tetragonal FePt$_{2}$Hg (P4/mmm); GGA-PBEsol (remark: without LO-TO splitting); highest phonon wavenumber at q = 0 (without LO–TO splitting) 260 cm^-1
orthorhombic ZnSc$_{2}$In (Cmcm); HSE06 (remark: without LO-TO splitting); highest phonon wavenumber at q = 0 (without LO–TO splitting) 266 cm^-1
Sn2PbSi (P3m1), at 3 GPa; HSE06 (remark: without LO-TO splitting); highest phonon wavenumber at q = 0 (without LO–TO splitting) 444 cm^-1
hexagonal YZrSnC (P$\bar{6}$m2); PET-OMAD-S (machine-learned potential) (remark: without LO-TO splitting); highest phonon wavenumber at q = 0 (without LO–TO splitting) 475 cm^-1
KNaTl2Br4 (P2/m); GGA-PBEsol (remark: without LO-TO splitting); highest phonon wavenumber at q = 0 (without LO–TO splitting) 140 cm^-1
Al2B4N5P (R3); PET-OMAD-S (machine-learned potential) (remark: without LO-TO splitting); highest phonon wavenumber at q = 0 (without LO–TO splitting) 1203 cm^-1
C5H3ClN2O2 (P1), at 4 GPa; SevenNet-0+D3(BJ) (machine-learned potential) (remark: without LO-TO splitting); highest phonon wavenumber at q = 0 (without LO–TO splitting) 3309 cm^-1
monoclinic ScTeBr (C2/m); MACE-MPA-0+D3(BJ) (machine-learned potential) (remark: without LO-TO splitting); highest phonon wavenumber at q = 0 (without LO–TO splitting) 275 cm^-1
rhombohedral ZnPbF$_{6}$ (R$\bar{3}$), uniaxial strain ε = +3% along [1$\bar{1}$00]; PBE0+SOC (remark: without LO-TO splitting); highest phonon wavenumber at q = 0 (without LO–TO splitting) 588 cm^-1
cubic V$_{6}$RhGa (Pm$\bar{3}$); HISS (remark: without LO-TO splitting); highest phonon wavenumber at q = 0 (without LO–TO splitting) 310 cm^-1
Ce3YO (Pm-3m), at 0.5 GPa; GGA-PBEsol (remark: without LO-TO splitting); highest phonon wavenumber at q = 0 (without LO–TO splitting) 381 cm^-1
tetragonal YAgS$_{2}$ (P$\bar{4}$2$_{1}$m); GGA-PBEsol (remark: without LO-TO splitting); highest phonon wavenumber at q = 0 (without LO–TO splitting) 324 cm^-1
orthorhombic RuPtO$_{4}$ (Cmmm); optPBE-vdW (remark: without LO-TO splitting); highest phonon wavenumber at q = 0 (without LO–TO splitting) 690 cm^-1
tetragonal Cs$_{5}$AgI$_{4}$ (I4/mmm); PET-MAD-S 1.6 (machine-learned potential) (remark: without LO-TO splitting); highest phonon wavenumber at q = 0 (without LO–TO splitting) 70 cm^-1
Mg2PbS3 (P-3m1), +2% biaxial strain in the (0001) plane; r²SCAN (remark: without LO-TO splitting); highest phonon wavenumber at q = 0 (without LO–TO splitting) 339 cm^-1
CrB-type TaB; MACE-MPA-0 (machine-learned potential) (remark: without LO-TO splitting); highest phonon wavenumber at q = 0 (without LO–TO splitting) 570 cm^-1
LaNiCuGa (R3m), +1.5% uniaxial strain along [1-100]; r²SCAN (remark: without LO-TO splitting); highest phonon wavenumber at q = 0 (without LO–TO splitting) 230 cm^-1
ZrCuIn (P63mc), on the lattice of ZrAuIn; GGA-PBEsol (remark: without LO-TO splitting); highest phonon wavenumber at q = 0 (without LO–TO splitting) 175 cm^-1
PbCdSSe (P63mc); GGA-PBEsol (remark: without LO-TO splitting); highest phonon wavenumber at q = 0 (without LO–TO splitting) 280 cm^-1
orthorhombic CsNa$_{2}$H$_{3}$ (Immm); MACE-MPA-0 (machine-learned potential) (remark: without LO-TO splitting); highest phonon wavenumber at q = 0 (without LO–TO splitting) 901 cm^-1
trigonal GeS (P3m1), biaxially strained by +1% in the (0001) plane; r²SCAN+rVV10 (remark: without LO-TO splitting); highest phonon wavenumber at q = 0 (without LO–TO splitting) 370 cm^-1
rhombohedral CsK$_{2}$BiF$_{6}$ (R3), at 1.5 GPa; r²SCAN (remark: without LO-TO splitting); highest phonon wavenumber at q = 0 (without LO–TO splitting) 433 cm^-1
monoclinic Zn$_{2}$Ge$_{2}$Bi$_{3}$As (C2); GGA-PBEsol (remark: without LO-TO splitting); highest phonon wavenumber at q = 0 (without LO–TO splitting) 231 cm^-1
Ag2PbSe2Te (Cmc21); PET-OMat-S (machine-learned potential) (remark: without LO-TO splitting); highest phonon wavenumber at q = 0 (without LO–TO splitting) 167 cm^-1
orthorhombic AlNbO$_{4}$ (Pnc2); GGA-PBEsol (remark: without LO-TO splitting); highest phonon wavenumber at q = 0 (without LO–TO splitting) 865 cm^-1
rhombohedral BaHfSe$_{3}$ (R$\bar{3}$c); MACE-MPA-0 (machine-learned potential) (remark: without LO-TO splitting); highest phonon wavenumber at q = 0 (without LO–TO splitting) 234 cm^-1
orthorhombic MgSiAsP (I2$_{1}$2$_{1}$2$_{1}$); r²SCAN (remark: without LO-TO splitting); highest phonon wavenumber at q = 0 (without LO–TO splitting) 464 cm^-1
β-cristobalite SiO$_{2}$ (I$\bar{4}$2d); non-SCC DFTB (tight binding) (remark: without LO-TO splitting); highest phonon wavenumber at q = 0 (without LO–TO splitting) 1172 cm^-1; vs measured: SiO2 (rutile (stishovite), P42/mnm): highest zone-centre phonon = 967 cm⁻¹ (Raman scattering)
tetragonal WCu$_{2}$Ni (P4/mmm), at the lattice parameters of WRu$_{2}$Ni; r²SCAN (remark: without LO-TO splitting); highest phonon wavenumber at q = 0 (without LO–TO splitting) 213 cm^-1
monoclinic AgNCO (P2$_{1}$/m), uniaxial strain ε = -3% along [100]; PET-MAD-S 1.6+D3(BJ) (machine-learned potential) (remark: without LO-TO splitting); highest phonon wavenumber at q = 0 (without LO–TO splitting) 2218 cm^-1; vs measured: unstrained AgNCO (P21/m): highest zone-centre phonon = 2152 cm⁻¹ (powder, FT-IR absorption)
monoclinic CsI$_{2}$ (C2/m), applied [010]–[100] shear of +6.75%; r²SCAN (remark: without LO-TO splitting); highest phonon wavenumber at q = 0 (without LO–TO splitting) 155 cm^-1
Ca3Mg (Pm-3m); PET-OMat-S (machine-learned potential) (remark: without LO-TO splitting); highest phonon wavenumber at q = 0 (without LO–TO splitting) 189 cm^-1